Simulation summary

Task: estimate the SevenNet-0 (machine-learned potential) result for AgGaSO [P1, No. 1] (ordered, space group P1, 60% unlike pairs) (remark: doubtful: a label or description may not fit the structure that was computed).
Answer: formation energy -0.83 eV per atom

Q: What does PBEsol+D3 give for β-acetonitrile (C2H3N) (under an applied pressure of 2 GPa)?
A: The hole mass (harmonic mean over directions) is 1.628 m_e.

Q: What does rev-vdW-DF2+SOC give for Mn6CAs2 [P-31m] (at 10 GPa) (remark: doubtful)?
A: The net magnetic moment is 0.08 μB per atom.

Q: What does r2SCAN give for In3AlO [Pm-3m, No. 221] (with the lattice vectors of Sc3AlO)?
A: The density of states within about 0.2 eV of the Fermi level is 0.385 states/eV per atom, the elastic constant C11 is 219.8 GPa, the elastic constant C12 is 134.2 GPa and the elastic constant C44 is -11.47 GPa.

Task: estimate the r2SCAN result for IrCu3 [C2/m, No. 12].
Answer: volume 12.4 Å³ per atom

Task: estimate the PET-OMAD-S (machine-learned potential) result for SrZn2InGe [I4mm, No. 107].
Answer: lowest optical phonon at the zone centre (negative if imaginary) 32.08 cm⁻¹

Q: What does r2SCAN+SOC give for Ba2ZnAl [Imm2, No. 44] (remark: doubtful)?
A: The density of states within about 0.2 eV of the Fermi level is 0.716 states/eV per atom.

Q: What does BLYP give for Na2Fe2OSe2 [I4/mmm] (spins parallel)?
A: The net magnetic moment is 1.14 μB per atom.

Task: estimate the GLLB-SC result for BeZn3SSe3 [Cm, No. 8].
Answer: theoretical band gap 3.09 eV

Task: estimate the LAK result for PbTi2HfO6 [Fm-3m] (at 8 GPa).
Answer: spin polarisation near the Fermi level 62.57 %

Task: estimate the PBEsol result for LaPd2GeSb [P4/nmm].
Answer: density of states within about 0.2 eV of the Fermi level 0.413 states/eV per atom

Task: estimate the PBEsol result for TaZn7 [Fm-3m] (-1.5% uniaxial strain along [111]).
Answer: volume 14.4 Å³ per atom

Q: What does PBEsol give for CaSb2RuO6 [R3, No. 146] (ε_[0001] = -4.5%, uniaxial)?
A: The net magnetic moment is 0.20 μB per atom.

In the lab, CO2 (alpha-CO2 (cubic), Pa-3) shows a highest zone-centre phonon of 2344 cm⁻¹ (film, 65 K, infrared transmission spectroscopy).
Q: What does LDA give for CO2 phase III (under an applied pressure of 4 GPa) (remark: without LO-TO splitting)?
A: The highest zone-center phonon frequency is 2396 cm⁻¹.

Task: estimate the MACE-MPA-0 (machine-learned potential) result for MnIrCoGe [F-43m].
Answer: formation energy -0.24 eV per atom

Task: estimate the HSE12 result for Ir2AuCu21 [P2/m, No. 10].
Answer: density of states within about 0.4 eV of the Fermi level 0.274 states/eV per atom